Calculated properties

Pd2TiO4 [P2/m] / HSE06 hybrid DFT / atomic volume 11.4 Å^3/atom
At6 Cd1 Fr2 Sr1 [I4/m, tetragonal] / r2SCAN+rVV10 / atomic volume 49.2 Å^3/atom
K1 Mo2 O15 P3 Rh1 Tl1 [P2₁/m, monoclinic] / r2SCAN+U / atomic volume 13.5 Å^3/atom
Be4 Mn1 O5 [P2₁, monoclinic] / r2SCAN+U / atomic volume 7.8 Å^3/atom
Zr2TiN4 [Pnma] / r2SCAN meta-GGA / atomic volume 11.5 Å^3/atom
Al3 Ir4 Mn2 [I4/mmm, tetragonal] / r2SCAN meta-GGA / atomic volume 13.6 Å^3/atom
ZrAuIn [F-43m] / r2SCAN meta-GGA / atomic volume 22.5 Å^3/atom
La3 Na4 O24 Sr1 Ta2 V6 [C2, monoclinic] / r2SCAN meta-GGA / atomic volume 11.5 Å^3/atom
Co6 Ta1 Ti1 [Fm-3m, cubic] / DFT (PBEsol) / atomic volume 11.3 Å^3/atom
Co1 Ir24 Mn3 [R-3m, rhombohedral] / r2SCAN meta-GGA / atomic volume 14.0 Å^3/atom
Hf1 La2 O4 [P3m1, trigonal] / r2SCAN meta-GGA / atomic volume 17.4 Å^3/atom
FeCoAu2 [P4/nmm] / r2SCAN meta-GGA / atomic volume 14.5 Å^3/atom
Zr18Mo8NiSi [P-6m2] / r2SCAN meta-GGA / atomic volume 20.4 Å^3/atom
CoGaO3 [R3c], no spin / r2SCAN+U / atomic volume 9.1 Å^3/atom
Bi2IrO5 [C2/c] / r2SCAN meta-GGA / atomic volume 13.7 Å^3/atom
Ba2Sb2Te5 [P21212] / r2SCAN meta-GGA / atomic volume 38.0 Å^3/atom
B1 P5 Si3 [P2₁, monoclinic] / r2SCAN+rVV10 / atomic volume 17.3 Å^3/atom
Mn2FeRe2F15 [Cc] / r2SCAN+U / atomic volume 13.6 Å^3/atom
Zn3O2Te [P1], no spin / r2SCAN+rVV10 / atomic volume 17.1 Å^3/atom
CuPtS2 [P42/mmc] / r2SCAN+rVV10 / atomic volume 17.8 Å^3/atom
Ga1 Mn2 Ni3 [P-3m1, trigonal] / r2SCAN meta-GGA / atomic volume 12.2 Å^3/atom
Fe1 In2 Mn1 O6 [Pnma, orthorhombic] / r2SCAN+U+rVV10 / atomic volume 11.6 Å^3/atom
Cr3 Ge3 Nb1 Ti2 [Amm2, orthorhombic] / r2SCAN meta-GGA / atomic volume 15.2 Å^3/atom
N1 O1 P1 Zr2 [Pnnm, orthorhombic] / r2SCAN+rVV10 / atomic volume 14.4 Å^3/atom
Cu4 Er1 Ge4 Y3 [Pm, monoclinic] / r2SCAN+rVV10 / atomic volume 18.6 Å^3/atom
GaTi3O6 [Pna21] / r2SCAN+U / atomic volume 11.1 Å^3/atom
Ba1 Ni1 O2 [P4/nmm, tetragonal] / r2SCAN+U / atomic volume 14.8 Å^3/atom [observed: Ba1 Ni1 O2 (Cmcm): volume = 15.58 Å³/atom (diffraction)]
Bi2Fe2O5 [I4/mmm] / r2SCAN+U+rVV10 / atomic volume 14.3 Å^3/atom
Co1 Ge1 Y1 [Pnma, orthorhombic] / DFT (PBEsol) / atomic volume 16.8 Å^3/atom
Cd3 Cu7 Ni5 Sc3 [Amm2, orthorhombic] / r2SCAN+rVV10 / atomic volume 14.6 Å^3/atom
F1 Ir1 S1 [C2/m, monoclinic] / r2SCAN+rVV10 / atomic volume 13.8 Å^3/atom
F6 I1 Na1 [Fm-3m, cubic] / r2SCAN meta-GGA / atomic volume 19.5 Å^3/atom